Calculated properties

Compound	Space group	Case	Functional	Remark	Result	observed
Mg3SbAs	P3m1	temperature: 600, bands: hse06, carriers: electrons, doping: 19	strained cells' levels (r2SCAN, without spin-orbit coupling)	-	electrons' deformation potential 2.1 eV	-
Mg3GaAlTe4	I-4m2	-	r2SCAN+rVV10 with independent particles and HSE06's gap	-	spread of the onset of absorption between polarisations 0.87 eV; electronic permittivity by independent particles 6.70; limiting solar efficiency of a film 500 nm thick 11.6 %; absorption coefficient at 589 nm 2.10 per μm	-
Ir7Fe	Fm-3m	-	GGA-PBEsol	-	largest spin polarisation along any direction of a current that phonons alone scatter 0.00 %; size of the mean spin polarisation of a current that phonons alone scatter 0.00 %; phonon-limited resistivity at 300 K along the best direction 10.92 μΩ cm	-
GaFeBi2O6	R3	-	r2SCAN+U	-	largest longitudinal piezoelectric stress coefficient 5.23 C/m²; largest longitudinal piezoelectric strain coefficient 143.3 pC/N; largest piezoelectric shear coefficient 281.3 pC/N; hydrostatic piezoelectric coefficient 28.8 pC/N; least principal strain coefficient in a field along the polar axis 5.5 pC/N; largest transverse coefficient e31,f of a clamped film 7.89 C/m²	-
GaCu3Lu2O6	P6_3/mcm	-	r2SCAN+U	-	bulk modulus 144 GPa	-
TiCaSiF2(01-11) slab	P3m1	-	r²SCAN	perhaps lowered by a distortion	surface energy 0.5 J/m2	-
Fe2GeO5	Imm2	-	r2SCAN+U	-	density 4.95 g/cm³; energy above competing phases 41 meV/atom	-
Na2BeF4	Ama2	(010) surface	r²SCAN	-	ionization potential 8.5 eV	-
PrCaSiBr	R3m	-	r2SCAN+rVV10	-	formation energy -1.2 eV/atom	-
AlRe2	I4/mmm	-	r2SCAN, with independent particles	-	film's extinction coefficient k at 193 nm 2.81; film's refractive index n at 193 nm 1.73; thickness for an optical density of 3 at 193 nm 38 nm	-
Fe5MnSi2	P4/mmm	-	r²SCAN	-	density 7.27 g/cm³; energy above competing phases 70 meV/atom; cohesive energy 4.66 eV/atom; states at Fermi level 0.57 per eV per atom	-
MnCoBi2O6	P2_1/c	-	r2SCAN+U	-	density 8.82 g/cm³; energy above competing phases 29 meV/atom	-
ZnO	P4_2/mnm	-	r2SCAN+rVV10	-	bulk modulus 140 GPa	ZnO (P63mc): bulk modulus = 143 GPa
full-Heusler HfFe2Si	-	-	r²SCAN	-	calculated band gap 0.8 eV	-
HfCu2Te3	C2/m	temperature: 300	r2SCAN+rVV10	-	lattice thermal conductivity in its best direction at 300 K by the Boltzmann equation in r2SCAN 3.96 W/(m K); mean lattice thermal conductivity with one isotope of each element at 300 K by the Boltzmann equation in r2SCAN 2.81 W/(m K); share of the heat-carrying phonons' scattering that is by four-phonon collisions at 300 K by the Boltzmann equation in r2SCAN 6.5 %; free path beyond which half of the heat is carried at 300 K by the Boltzmann equation in r2SCAN 61.5 nm; lattice thermal conductivity along a at 300 K by the Boltzmann equation in r2SCAN 2.37 W/(m K); lattice thermal conductivity along b at 300 K by the Boltzmann equation in r2SCAN 3.96 W/(m K)	-
NiGeO3	P2_1/c	compare: mixture	RPBE against the same mixture relaxed again	-	energy in RPBE above the mixture of its competing phases -2 meV per atom	-